compound  space group  case  theory  remark  result  experiment
In3Ga2N5  Cm  -  PET-OMat-S (machine-learned potential)  -  B0 134 GPa  -
WSiC2  P3m1  -  PBEsol  -  C33 528.2 GPa; C44 38.75 GPa; νH 0.353; aggregate compressional wave velocity VP 6.381 km s⁻¹; transverse sound velocity vt of the polycrystalline aggregate 3.040 km s⁻¹; ΘD (elastic) 452.4 K  -
Mg2Cu  #180  -  r2SCAN  doubtful: it includes the strain energy of another functional's geometry  formation energy from the elements -0.10 eV atom⁻¹  Mg2Cu (Fddd): formation enthalpy -29.41 kJ/mol, or -0.1016 eV/atom (calorimetry)
cubic VFeSb  -  using the NbFeSb cell parameters  LDA  -  minimum optical phonon frequency ω_min at the Γ point (imaginary modes negative) 180.2 1/cm  -
SiGe  #51  under biaxial strain of +2% in the (010) plane  LDA  -  strain energy 9.996 meV/atom; average in-plane stress (σxx + σyy)/2 (tensile > 0) 3.747 GPa  -
Mn4HgPb  #187  under biaxial strain of +2.4% in the (10-10) plane  LDA  -  net spin moment 0.04 Bohr magnetons per atom  -
greenockite (CdS)  -  -  PBE  -  crystallographic density Dx 4.607 g/cc; avg. NN distance rNN 2.565 angstrom; length of lattice vector a 4.196 angstrom; unit cell dimension c 6.829 angstrom; average nearest-neighbor distance at the 4-coordinate Cd site 2.567 angstrom  density 4.824 g/cm³ (greenockite, calculated from cell, X-ray cell), a = 5.83 Å
MoNiSi4  #166  under 2.5 GPa pressure  PBEsol  -  volume 14.0 Å3/atom  -
rutile GeO2  #136  under biaxial strain of -1% in the (100) plane  RPBE+D3  -  calculated lowest direct bandgap 1.280 eV  unstrained GeO2 (rutile, P42/mnm): band gap 4.68 eV (10 K, optical absorption)
HfMoSe3Te  #156  +1.12% shear deformation between [11-20] and [0001]  r2SCAN+rVV10  -  avg. NN distance rNN 2.638 angstrom; shortest center-to-vertex distance in the Te coordination polyhedron 2.874 angstrom; longest Te–neighbour distance in the first coordination sphere 2.878 angstrom  -
MgHgSe2  R-3m  -  PBEsol  doubtful  mean density of states in a window of roughly ±0.2 eV centred on EF 0.208 states/eV per atom  -
wurtzite InSb  P63mc  -  PBEsol  -  C44 16.26 GPa; νH 0.299; theoretical Vickers hardness (Hv, empirical model) 2.993 GPa; aggregate compressional wave velocity VP 3.491 km s⁻¹; transverse sound velocity vt of the polycrystalline aggregate 1.870 km s⁻¹; ΘD (elastic) 190.7 K  InSb (F-43m): Poisson's ratio 0.298 (isotropic average of measured elastic constants), longitudinal speed of sound 3.66 km/s (298 K), transverse speed of sound 1.91 km/s (293 K); InSb (sphalerite, F-43m): Vickers hardness 2.2 GPa (50 g load); InSb (zincblende, F-43m): Debye temperature 200 K (0 K)
LaFe3Si2  P6/mmm  +2.4% biaxial strain in the (0001) plane  rSCAN  -  mean density of states in a window of roughly ±0.4 eV centred on EF 0.722 states/eV per atom; largest on-site spin moment 2.416 μ_B; average in-plane stress (σxx + σyy)/2 (tensile > 0) 3.341 GPa  -
GaAlO3  #221  -  PBE  -  mean density of states in a window of roughly ±0.2 eV centred on EF 0.456 states/eV per atom; Hill-averaged shear modulus GH 62.35 GPa; VRH-averaged elastic modulus E 166.0 GPa; C11 249.7 GPa; C12 121.6 GPa; C44 61.24 GPa  -
InGaS2  #186  using the InGaSe2 cell parameters  PBE+D3(BJ)  -  avg. NN distance rNN 2.492 angstrom; average nearest-neighbor distance at the 3-coordinate S site 2.492 angstrom  -
HgBiO2  P21/m  -  PBE+D3  doubtful: it includes the strain energy of another functional's geometry  formation energy from the elements -0.81 eV atom⁻¹  -
Hf2ZrSiO8  #8  using the Hf2ZrTiO8 cell parameters  HSE06  -  calculated band gap Eg 4.66 eV  -
Mg6WSO12  #148  -  PBEsol  -  Hill-averaged shear modulus GH 79.22 GPa; VRH-averaged elastic modulus E 202.1 GPa; C11 257.8 GPa; C12 84.04 GPa; C13 104.1 GPa  -
RbCdGeAs2  #2  uniaxially strained by -1.2% along [100]  PBE  -  length of lattice vector a 8.418 angstrom; lattice parameter b 8.713 angstrom; unit cell dimension c 8.923 angstrom; crystallographic density Dx 4.787 g/cc; avg. NN distance rNN 2.724 angstrom; shortest center-to-vertex distance in the Cd coordination polyhedron 2.673 angstrom  RbCdGeAs2 (P-1): a = 8.269, b = 8.452, c = 8.735 Å (single crystal, 173 K, single-crystal X-ray diffraction, on the paper's own axes)
SiS2-type BeI2  -  -  PBE+D3(BJ)  -  volume 33.2 Å3/atom  volume 34.29 Å³/atom (diffraction)
inverse Heusler Mn2CoSi  #216  -  PBE  doubtful  net spin moment 0.75 Bohr magnetons per atom  -
TiWN2  #166  under 16 GPa pressure  PET-OMAD-S (machine-learned potential)  -  volume 9.2 Å3/atom  -
GeHf2O6  #5  -  MACE-MPA-0 (machine-learned potential)  -  B0 58 GPa  -
Ga4P3As  #38  under 3 GPa pressure  PET-MAD-S 1.6 (machine-learned potential)  -  volume 20.1 Å3/atom  -